- Al₂O₁₀TiV₂ (No. 11): r²SCAN+U theoretical lowest direct bandgap 2.93 eV
- CdIn₂N₄Sn (No. 31): DFT-HSE06 theoretical lowest direct bandgap 0.78 eV
- O₂Si (No. 6): DFT-HSE06 theoretical lowest direct bandgap 7.55 eV [measured: O2Si (P42/mnm): optical gap = 8.75 eV (single crystal, 290 K, optical absorption threshold)]
- O₅SeW (No. 14): DFT-HSE06 theoretical lowest direct bandgap 3.57 eV